First-principles data

Mg6S4TeSe (P3) | DFT (PBEsol) | volume: 24.6 Å³/atom
HfWMo2N4 (P2/m), +1.5% biaxial strain in the (100) plane | r2SCAN meta-GGA | density of states within about 0.2 eV of the Fermi level: 0.434 states/eV per atom | energy relative to the unstrained cell: 10.46 meV/atom | mean in-plane stress, positive in tension: 10.71 GPa
Fe₂CoPt₂Ni₃ (Pmm2) | DFT (PBEsol) | density of states within about 0.2 eV of the Fermi level: 0.619 states/eV per atom | spin polarisation near the Fermi level: -44.03 % | largest spin moment on one atom: 2.962 μB
tetragonal ZrO₂, 6 GPa | PET-MAD-S 1.6 (machine-learned potential) | volume: 10.9 Å³/atom [measured: ZrO2 (P42/nmc) at ambient pressure: volume = 11.13 Å³/atom (diffraction)]
ordered Ti₀.₅Zr₀.₅Te₂ (P2/m) | r2SCAN meta-GGA (remark: doubtful) | density of states within about 0.2 eV of the Fermi level: 0.313 states/eV per atom
Nb4WC5 (R-3m) | r2SCAN meta-GGA | density of states within about 0.2 eV of the Fermi level: 0.436 states/eV per atom
cubic PbZrO3 (Pm-3m), at 8 GPa | DFT (PBEsol) | theoretical band gap: 2.37 eV
GdTlSeTe (R3m) | DFT (PBE) | formation energy: -1.23 eV/atom
GeSc2SeTe3 (Imm2), +4.5% biaxial strain in the (100) plane, other dimensions held | HSE06 hybrid DFT | theoretical band gap: 1.10 eV
Hf₂RhGa (Pmmm) | DFT-LDA | theoretical band gap: 0.00 eV
ZnSiO₃ (R32) | DFT (PBE) | lowest optical phonon at the zone centre (negative if imaginary): 76.17 cm⁻¹
ordered W₀.₇₅Mo₀.₂₅O₃ (I4mm), 6 GPa | HSE06@PBE | theoretical smallest direct gap: 2.028 eV
Sr₂LaRuO₆ (R3̄), +3% (112̄0) biaxial strain | PBE0@PBE | largest spin moment on one atom: 2.031 μB
RbFeZr₂O₆ (Amm2) | PET-OMat-S (machine-learned potential) (remark: not the ground state) | volume: 14.7 Å³/atom
TiF (Fm3̄m), 10 GPa | MACE-MPA-0 (machine-learned potential) | volume: 10.4 Å³/atom
SbTaSe4 (Cmmm) | MACE-MPA-0 (machine-learned potential) | volume: 27.4 Å³/atom
orthorhombic BaF2 (Pnma) | r2SCAN meta-GGA | volume: 17.9 Å³/atom [measured: BaF2 (Fm-3m): volume = 19.86 Å³/atom (diffraction)]
HfSi₂O₆ (C2) | DFT (PBE) | formation energy: -2.96 eV/atom
KScPb₂O₆ (Amm2), 8 GPa | r2SCAN meta-GGA | theoretical smallest direct gap: 1.000 eV
hcp La (P6₃/mmc), initial structure: hcp | DFT (PBE) | density of states within about 0.2 eV of the Fermi level: 2.035 states/eV per atom | mean Fermi velocity: 3.260 10⁵ m/s | energy relative to the bcc structure: -97.55 meV/atom
TaTi₂Co₈Ni (Pmm2) | MACE-MPA-0 (machine-learned potential) | bulk modulus: 206 GPa
InAlP2 (P-4m2), +2% biaxial strain in the (001) plane, other dimensions held | GFN1-xTB (tight binding) | energy relative to the unstrained cell: 8.875 meV/atom | mean in-plane stress, positive in tension: 2.839 GPa
ordered Sn₀.₂₅Si₀.₇₅O₂ (C2), -1% (001) biaxial strain | DFT (PBE) | electron effective mass: 0.79 m_e
ScInAl₂O₆ (R3) | SevenNet-l3i5+D3(BJ) (machine-learned potential) | formation energy: -2.82 eV/atom
SrMnTiSe4 (Imma) | DFT-LDA | magnetic moment: 0.70 μB/atom
Na2TaNbO6 (R3) | LAK | theoretical smallest direct gap: 3.288 eV
In3GaAs4 (P-43m) | DFT-LDA | formation energy: -0.23 eV/atom
moschelite (HgI) (I4/mmm), [100] axis strained by +1.5%, remaining dimensions unchanged | r2SCAN+D3(BJ) | theoretical smallest direct gap: 2.222 eV
Sn₃WS₄Se₄, ultrathin sheet, keeping the Mo₃WS₄Se₄ lattice | DFT-LDA | mean distance to the nearest neighbour: 2.496 Å | height between the outermost atoms: 3.941 Å | mean distance from the Sn site to its 6 nearest neighbours: 2.645 Å
ordered Ge₀.₂₅Si₀.₇₅ (Fmm2) | DFT (PBE) | bulk modulus: 75 GPa
DyBi2O4Br (P4/mmm) | DFT (PBE) | largest spin moment on one atom: 4.823 μB
InTe (P63/mmc) | PBE+D3(BJ) | theoretical band gap: 0.21 eV [measured: InTe (P63/mmc): band gap = 1.8 eV (film, 2 layers, scanning tunnelling spectroscopy)]